[HSE06] molybdite (molybdenum trioxide), geometry: r2SCAN-rVV10 (remark: it relaxed far from the starting structure): calculated band gap = 3.28 eV; vs observed: optical gap 3.05 eV (approximate)
[RPBE] ZrTe3O8 (Ia-3): volume = 17.7 Å³/atom; vs observed: volume 15.06 Å³/atom (293 K, diffraction)